Calculated properties

Compound; Space group; Functional; Heat of formation [eV/atom]; expt.
GdMnO3; Pnma; DFT-r2SCAN; -2.98; -
Dy3GaTe2; C2/m; DFT-r2SCAN; -1.32; -
Sc4As3Se; Cmmm; DFT-r2SCAN; -1.70; -
CaGa2Se4; Fddd; r2SCANh; -1.22; -
Rb3SbSe4; Pnma; r2SCAN+rVV10; -1.03; -
In2AlAs3; I-4m2; r2SCAN+rVV10; -0.43; -
NaV3O7; Pmmn; DFT-HSE06; -2.50; -
PbHo2O2; Cmcm; DFT-HSE06; -2.71; -
HfTi5N4; C2/m; DFT-r2SCAN; -1.60; -
La2Al7; P-3m1; DFT-r2SCAN; -0.40; -
ZrTe4; P4/mcc; DFT-r2SCAN; -0.66; -
Heusler Co2FeGe; Fm-3m; DFT-r2SCAN; -0.21; formation enthalpy -46 kJ/mol, or -0.12 eV per atom (give or take 0.022, at 298 K, by direct synthesis calorimetry)
K2CuAs; Cmcm; r2SCAN+rVV10; -0.45; -
CuAlTeS; I212121; DFT-r2SCAN; -0.63; -
NiRhBe2; Fm-3m; DFT-r2SCAN; -0.60; -
TaBSe; R-3m; r2SCAN+rVV10; -0.88; -
Na2MnGeO4; Pc; DFT-r2SCAN; -1.95; -
TiV2C; P4/nmm; DFT-r2SCAN; -0.49; -
YSe5; Cmcm; r2SCAN+rVV10; -0.74; -
Fe3Zn5; Cmmm; DFT-r2SCAN; -0.01; -
La3BiSe6; Cmc21; DFT-r2SCAN; -1.83; -
pyrite FeS2; Pa-3; r2SCAN+rVV10; -0.56; formation enthalpy -178.2 kJ/mol
Ca3Ge2P4; P21/c; r2SCAN+rVV10; -0.95; -
SrCaSi; Pnma; optB86b-vdW; -0.52; -